With DFT-PBEsol, we obtain for Hf5As5O2 (space group C2/m, No. 12) a volume of 16.7 A^3/atom.

With PBE+D3(BJ), we obtain for AlB7N8 (space group Fmm2, No. 42) (at 1 GPa) a volume of 9.2 A^3/atom.

With DFT-PBEsol, we obtain for dhcp palladium (space group P6_3/mmc, No. 194) a volume of 14.6 A^3/atom. Measurements on Pd (Fm-3m) find a volume of 14.71 Å³/atom (diffraction).

Calculations on CdSe (space group Fm-3m) with r2SCAN+D4 yield a volume of 22.8 A^3/atom. In the lab, CdSe (P63mc) shows a volume of 28.05 Å³/atom (diffraction).